We ran HSE06 on gadolinium molybdate (Gd$_{2}$Mo$_{3}$O$_{12}$) (#32) and found that its calculated min. direct gap is 5.11 eV. When beryllium silicon nitride (BeSiN$_{2}$) (#26) is calculated with HSE06, the calculated min. direct gap is 6.98 eV. We ran HSE06 on HfO$_{5}$Sc$_{2}$ (#15) and found that its calculated min. direct gap is 5.95 eV. When Ag$_{3}$As$_{6}$InO$_{24}$PbZn$_{4}$ (#5) is calculated with HSE06, the calculated min. direct gap is 1.36 eV and the calculated band-gap energy (incl. SOC) is 1.27 eV. We ran r2SCANh on Cs$_{2}$Sb$_{2}$Si (#72) and found that its calculated min. direct gap is 1.75 eV, its calculated band-gap energy (incl. SOC) is 1.37 eV, its ρ is 4.11 g/cm³ and its energy above the convex hull of competing phases is 30 meV atom⁻¹. We ran HSE06 on half-Heusler ErPdSb (remark: 4f levels left out) and found that its calculated min. direct gap is 1.28 eV and its calculated band-gap energy (incl. SOC) is 0.36 eV. When it is measured, the band gap is 0.28 eV (polycrystal, Arrhenius slope of high-temperature resistivity). We ran HSE06 on AlB$_{4}$C$_{6}$N$_{2}$ (#38) and found that its calculated min. direct gap is 1.27 eV. We ran HSE06 on HgSO4 (Pmn21) and found that its calculated min. direct gap is 3.71 eV, its calculated band-gap energy (incl. SOC) is 3.18 eV, its ρ is 6.24 g/cm³ and its energy above the convex hull of competing phases is -45 meV atom⁻¹. Experiment gives HgSO4 (Pmn21) a band gap of 4.13 eV (298 K, UV-Vis-NIR transmittance) and a density of 6.47 g/cm³ (orthorhombic, 298 K). When Li6BaCa3P2N8 (P-3m1) is calculated with r2SCAN, the calculated min. direct gap is 2.09 eV. We ran HSE06 on lithium orthotantalate (Li$_{3}$TaO$_{4}$) (#31) and found that its calculated min. direct gap is 7.24 eV. Measurements on Li3TaO4 (alloy, Fm-3m) find a smallest direct gap of 4.95 eV (diffuse reflectance). When K$_{5}$N$_{5}$OTi$_{3}$ (#46) is calculated with r2SCAN, the calculated min. direct gap is 2.29 eV. When HfLi$_{2}$Nb$_{6}$O$_{11}$ (#164) is calculated with r2SCAN0, the calculated min. direct gap is 2.41 eV and the ρ is 6.43 g/cm³. We ran HSE06 on ordered HfTe$_{0.5}$Se$_{1.5}$ (#12) and found that its calculated min. direct gap is 0.78 eV and its calculated band-gap energy (incl. SOC) is 0.53 eV. When F$_{27}$Nb$_{4}$Sc$_{4}$ (#2) is calculated with HSE06, the calculated min. direct gap is 0.79 eV. We ran HSE06 on P4O6 (P21/m) and found that its calculated min. direct gap is 4.88 eV. We ran HSE06 on Cu5In17Se28 (P1) and found that its calculated min. direct gap is 0.32 eV. We ran HSE06 on HgLi$_{2}$Se$_{4}$Si (#4) and found that its calculated min. direct gap is 2.78 eV and its calculated band-gap energy (incl. SOC) is 2.68 eV. When In$_{3}$Se$_{7}$W$_{2}$ (#174) is calculated with HSE06, the calculated min. direct gap is 1.70 eV and the calculated band-gap energy (incl. SOC) is 1.37 eV. When F$_{6}$PdZn (#148) is calculated with r2SCAN0, the calculated min. direct gap is 5.20 eV, the ρ is 4.94 g/cm³ and the energy above the convex hull of competing phases is -84 meV atom⁻¹. In experiments on it, the density is 4.9 g/cm³ (LiSbF6 type, X-ray). We ran HSE06 on O$_{3}$SeZr$_{2}$ (#129) and found that its calculated min. direct gap is 2.97 eV. When Lu$_{2}$Mg$_{3}$O$_{6}$ (#36) is calculated with HSE06, the calculated min. direct gap is 5.77 eV. When Li$_{2}$WO$_{4}$·H$_{2}$O (#4) is calculated with HSE06, the calculated min. direct gap is 6.87 eV and the calculated band-gap energy (incl. SOC) is 6.83 eV. We ran HSE06 on MgIn2Se2S2 (R-3m) and found that its calculated min. direct gap is 2.14 eV. We ran HSE06 on silicon diarsenide (SiAs$_{2}$) (#62) and found that its calculated min. direct gap is 1.87 eV and its calculated band-gap energy (incl. SOC) is 1.85 eV. When SnHPO3 (Cmce) is calculated with HSE06, the calculated min. direct gap is 4.47 eV and the calculated band-gap energy (incl. SOC) is 4.34 eV. We ran HSE06 on AlCaLiMg$_{2}$N$_{4}$Sr (#11) and found that its calculated min. direct gap is 3.36 eV. When CuHf$_{2}$N$_{3}$ (#166) is calculated with r2SCAN, the calculated min. direct gap is 1.78 eV. When NaMnSi2O6 (C2/c) is calculated with HSE06, the calculated min. direct gap is 3.00 eV. We ran HSE06 on CsS$_{2}$Sc (#152) and found that its calculated min. direct gap is 3.70 eV and its calculated band-gap energy (incl. SOC) is 3.64 eV. We ran HSE06 on CaN$_{2}$Sn (#166) and found that its calculated min. direct gap is 2.95 eV, its calculated band-gap energy (incl. SOC) is 2.88 eV, its ρ is 5.99 g/cm³ and its energy above the convex hull of competing phases is 5 meV atom⁻¹. In experiments on CaN2Sn (R-3m), the band gap is 2.3 eV (UV-vis diffuse reflectance). When As$_{2}$Cd$_{2}$Te (#17) is calculated with HSE06, the calculated min. direct gap is 1.57 eV. When NaLiBi2O6 (R3) is calculated with HSE06, the calculated min. direct gap is 3.04 eV, the calculated band-gap energy (incl. SOC) is 2.94 eV, the ρ is 6.45 g/cm³ and the energy above the convex hull of competing phases is 37 meV atom⁻¹.